formula & space group & case & functional & remark & result & lab value \\
\hline
Co5Al4Ge & P4/mmm & - & BEEF-vdW & - & magnetic moment 0.14 μB/atom & - \\
Cd$_{4}$Hg$_{2}$Se$_{2}$TeS$_{3}$ & #5 & at 4 GPa & DFT (LDA) & doubtful: the gap is so narrow that the bands may be crossed or inverted & calculated band gap 0.12 eV & - \\
Ag$_{2}$ZnPbS$_{4}$ (silver zinc lead sulfide) & #82 & -1.5% biaxial strain in the (001) plane, other dimensions held & DFT-HSE06 & - & calculated smallest direct gap 0.826 eV; energy relative to the unstrained cell 4.175 meV/atom; mean in-plane stress, positive in tension -1.924 GPa & - \\
YTlGeI$_{6}$ & #149 & - & DFT (LDA) & - & formation energy -1.22 eV/atom & - \\
CaScCu$_{2}$Ge$_{2}$ (calcium scandium copper germanide) & #164 & - & r2SCAN+SOC & - & density of states within about 0.2 eV of the Fermi level 0.401 states/eV per atom & - \\
intermetallic TiPt$_{8}$ & #139 & - & optB88-vdW & - & volume 15.6 Å³/atom & volume = 14.96 Å³/atom (diffraction) \\
HfInSeS & R3m & - & DFT-HSE06 & - & calculated band gap 0.00 eV & - \\
BaRh$_{2}$Sb (barium rhodium antimonide) & #166 & - & DFT-HSE06 & - & lowest optical phonon at the zone centre (negative if imaginary) 53.59 cm⁻¹ & - \\
intermetallic Ta$_{5}$Rh & #65 & - & DFT-PBEsol & - & density of states within about 0.2 eV of the Fermi level 0.744 states/eV per atom; shear modulus (Hill average) 73.10 GPa; Young's modulus (Hill average) 198.0 GPa; Drude plasma energy (mean over directions) 5.669 eV; resistivity times mean free path, ρλ (mean over directions) 8.977 10⁻¹⁶ Ω m²; Poisson's ratio (Hill average) 0.354 & - \\
InSb2O4Br & P4/mmm & - & M11 & - & calculated band gap 6.56 eV & - \\
Ba3Lu4O9 & R32 & - & TASK & - & hole mass (harmonic mean over directions) 1.104 m_e & - \\
TaTiSi$_{2}$ (tantalum titanium silicide) & #38 & - & DFT-PBEsol & - & bulk modulus 185 GPa & - \\
Sb$_{3}$Al$_{2}$PAs$_{4}$ & #160 & - & WC & - & calculated band gap 0.00 eV & - \\
B1 InN & - & -0.5% uniaxial strain along [111] & HISS & - & calculated band gap 2.05 eV & unstrained InN (P63mc): band gap = 0.7 eV (photoluminescence) \\
α-Sn & - & +4.5% biaxial strain in the (001) plane & DFT-PBEsol & without LO-TO splitting & highest zone-center phonon 172 cm-1 & Sn (alpha (diamond cubic), Fd-3m): highest zone-centre phonon = 196.7 cm⁻¹ (film, 300 K, Raman mapping) \\
La3Tl3Se2STe3 & Cm & - & MACE-MPA-0 (machine-learned potential) & - & volume 35.5 Å³/atom & - \\
Sc3Ni6ZnIn2 & Immm & - & PBEsol+DMFT & - & calculated band gap 0.00 eV & - \\
Al7As3Sb4 & R3m & - & DFT-r2SCAN & - & density 4.021 g/cm³; mean distance to the nearest neighbour 2.549 Å; lattice constant a 4.218 Å; lattice constant c 72.43 Å; mean distance from the Al site to its 4 nearest neighbours 2.586 Å & - \\
HfNb$_{3}$CN$_{3}$ & #221 & - & PET-OMAD-S (machine-learned potential) & - & volume 10.8 Å³/atom & - \\
RaSnCl$_{5}$F & #8 & - & DFT-PBEsol & - & bulk modulus 20 GPa & - \\
Ba$_{2}$NiSbO$_{6}$ & #225 & - & r2SCAN-L & - & volume 13.0 Å³/atom & - \\
chalcopyrite ZnSiN$_{2}$ & - & - & PET-OMAD-S (machine-learned potential) & - & bulk modulus 202 GPa & - \\
Ga$_{4}$PAsSb$_{2}$ & #160 & at 1.5 GPa & DFT-r2SCAN & - & change in volume -2.247 % & - \\
BN & #216 & -0.5% uniaxial strain along [111] & HSE06+BSE & - & refractive index at 589 nm with excitons 2.241 & unstrained BN (cubic (zincblende), F-43m): refractive index = 2.117 (at 589 nm, 300 K) \\
intermetallic ZrAuAl & #194 & +3% uniaxial strain along [11-20], other dimensions held & HSEsol & - & density of states within about 0.2 eV of the Fermi level 0.532 states/eV per atom; energy relative to the unstrained cell 13.62 meV/atom; uniaxial stress, positive in tension 7.436 GPa & - \\
Rb4HCl2Br & P2/m & - & PET-OMAD-S+D3(BJ) (machine-learned potential) & - & volume 32.9 Å³/atom & - \\
intermetallic Mg$_{2}$AgAu$_{4}$ & #139 & - & optB86b-vdW & - & density of states within about 0.2 eV of the Fermi level 0.338 states/eV per atom & - \\
Ca$_{2}$BrF$_{3}$ & #224 & - & DFT-PBEsol & doubtful: the cell and its end members may not have kept one structure & energy of mixing from CaF2 and CaBr2 in the Fm-3m structure 364.4 meV/atom & - \\
Mg$_{2}$BiSbO$_{6}$ & #148 & - & DFT-r2SCAN & - & lowest optical phonon at the zone centre (negative if imaginary) 94.99 cm⁻¹; mean electronic relative permittivity 4.162; long-wavelength refractive index (mean over directions) 2.040; birefringence (extraordinary less ordinary index) 0.185 & - \\
HfZrO & P3m1 & - & DFT (LDA) & - & volume 14.9 Å³/atom & - \\
NbTiSi (niobium titanium silicide) & #189 & - & DFT-HSE06 & - & formation energy -0.78 eV/atom & - \\
intermetallic MoRu$_{3}$Co$_{2}$ & #187 & - & rMS-RPBEl & - & formation energy 0.17 eV/atom & - \\